| Formula | Symmetry | Case | Theory | Remark | Result | observed |
|---|---|---|---|---|---|---|
| Zn5SSe4 | I-4, #82 | - | GGA-PBEsol | - | lowest optical phonon frequency at Γ (imaginary shown as negative) 76.62 cm⁻¹; average κ_L at room temperature 15.96 W/(m·K); κ_ph(300 K) perpendicular to the c axis 16.04 W/(m·K); κ_L,c(300 K) 15.81 W/(m·K); mean phonon thermal conductivity κ_ph at room temperature, excluding phonon-isotope scattering 16.53 W/(m·K) | - |
| CsAuZnTe2 | Cmme, #67 | - | PET-MAD-S 1.6 (machine-learned potential) | - | formation energy per atom -0.7 eV per atom | - |
| KGeP | R3m, #160 | - | r²SCAN | - | average electron effective mass 0.32 mₑ | - |
| In3AlO6 | P-6m2, #187 | uniaxial ε_[11-20] = +1.6%, ε_⊥ = 0 | GW (G0W0@HSE06) | - | calculated E_g^dir 3.615 eV | - |
| KHg2InSe4 | I222, #23 | strained +3% in shear between [100] and [010] | r²SCAN | - | strain-induced change in total energy 1.209 meV/atom; τ 0.411 GPa | - |
| HfTi2Os3Al6 | Imm2, #44 | - | GGA-PBEsol | - | volume 15 A^3/atom | - |
| LiBiF4 | I41/amd, #141 | - | r²SCAN | - | lowest optical phonon frequency at Γ (imaginary shown as negative) -145.8 cm⁻¹; average high-frequency dielectric constant 2.777; static refractive index n(0) averaged over directions 1.667; birefringence n_∥ − n_⊥ relative to the optic axis 0.067 | - |
| HfTiB4 | Pmmm, #47 | - | GGA-PBEsol | - | room-temperature resistivity 6 uOhm cm | - |
| NaAgYInI6 | R3, #146 | - | GGA-PBEsol | doubtful | average electron effective mass 0.89 mₑ | - |
| NiAs-type titanium monosulfide | - | - | HSE | - | volume 14 A^3/atom | volume 15.18 Å³/atom (diffraction) |
| Ba2IrO4 | I4/mmm | -1% uniaxial strain along [110] | HSE | - | lowest optical phonon frequency at Γ (imaginary shown as negative) 92.75 cm⁻¹ | - |
| SrPdCu2 | R-3m | on the lattice of SrAgCu2 | mBEEF | - | average Fermi velocity 6.885 10⁵ m/s | - |
| Y3AuCu2 | P4/mmm, #123 | - | GGA-PBEsol | - | density of states N(E) averaged over approximately E_F ± 0.2 eV 0.587 states/eV per atom; Hill-averaged shear modulus G_H 35.72 GPa; VRH Young's modulus 93.78 GPa; C11 126.0 GPa; C12 60.40 GPa; C13 63.13 GPa | - |
| 1T-VS2 | P-3m1 | +1.12% shear strain between [11-20] and [0001] | HSE06+D3(BJ) | without LO-TO splitting | highest optical phonon frequency at Γ 443 cm⁻¹ | unstrained VS2 (P-3m1): highest zone-centre phonon 390 cm⁻¹ (powder, 5 K, far-infrared absorption in a CsI pellet) |
| Pd5InP | P4/mmm, #123 | same cell size and shape as Ni5InP | HSE12+SOC | - | calculated energy band gap 0.0 eV | - |
| CaAg2Ge2 | I4/mmm, #139 | -2% uniaxial deformation along [110] | r²SCAN | - | cell parameter a 4.290 angstrom; cell parameter along the c axis 10.99 angstrom; theoretical density 6.587 g/cm3; average nearest-neighbour interatomic distance 2.660 angstrom; shortest center-to-vertex distance in the Ge coordination polyhedron 2.393 angstrom; distance from Ge to its farthest first-shell neighbor 2.647 angstrom | unstrained CaAg2Ge2 (I4/mmm): a = 4.33, c = 10.93 Å (diffraction) |
| BaPbLu4O8 | Amm2, #38 | (001) biaxial strain, ε = +3% | DD-PBE0+SOC | - | calculated E_g^dir 4.422 eV | - |
| Cs6B2S5O | Pm | - | MACE-MPA-0 (machine-learned potential) | - | formation energy per atom -1.2 eV per atom | - |
| SrCaZn2Sn2 | P3m1 | - | GGA-PBEsol | - | cell parameter a 4.652 angstrom; cell parameter along the c axis 7.792 angstrom; theoretical density 5.637 g/cm3; average nearest-neighbour interatomic distance 2.870 angstrom | - |
| Cd3Zn4Se7 | R3m | - | HSE | - | average electron effective mass 0.12 mₑ | - |
| scheelite-type BaWO4 | I41/a | at 6 GPa | HSE | - | calculated E_g^dir 6.398 eV | - |
| MgCd3As8 | C222, #21 | - | r²SCAN | - | theoretical density 5.291 g/cm3; average nearest-neighbour interatomic distance 2.532 angstrom; cell parameter a 11.31 angstrom; cell length b 11.39 angstrom; cell parameter along the c axis 4.682 angstrom; mean interatomic distance between cadmium and its 4 nearest neighbouring atoms 2.720 angstrom | - |
| Cd3SnSeTe3 | R3m, #160 | - | PET-OMAD-S (machine-learned potential) | - | volume 35 A^3/atom | - |
| zinc silicon nitride | R3m, #160 | - | PET-MAD-S 1.6 (machine-learned potential) | without LO-TO splitting | highest optical phonon frequency at Γ 1013 cm⁻¹ | - |
| MgCd3O4 | P-43m | - | GGA-PBEsol | - | volume 15 A^3/atom | - |
| FeNi5 | P-62m, #189 | - | PBEsol+DMFT | - | largest persistent d-electron local moment in the paramagnet 2.563 μ_B; largest instantaneous d-electron local moment 2.782 μ_B | - |
| NiCuC4N4 | Cmcm, #63 | - | r²SCAN+rVV10 | - | largest local magnetic moment (spin contribution) 0.708 μ_B | - |
| Hf3Ga5 | Pmmm | - | r²SCAN | - | formation energy per atom -0.5 eV per atom | - |
| PtRh | R-3m, #166 | - | HSE | - | density of states N(E) averaged over approximately E_F ± 0.4 eV 1.180 states/eV per atom; max. Γ phonon freq. (computed cell) 229.4 cm⁻¹ | - |
| NaIn3P2Te2 | P-4m2 | -3% biaxial strain in the (001) plane, other dimensions held | HSE | - | average nearest-neighbour interatomic distance 2.642 angstrom; shortest center-to-vertex distance in the Te coordination polyhedron 2.737 angstrom; distance from Te to its farthest first-shell neighbor 2.963 angstrom | - |
| Ca2AgAl7 | P-4m2, #115 | - | GGA-PBEsol | - | calculated energy band gap 0.0 eV | - |
| Cu2GaPSe4 | I-42m, #121 | - | DFT-LDA | - | formation energy per atom -0.1 eV per atom | - |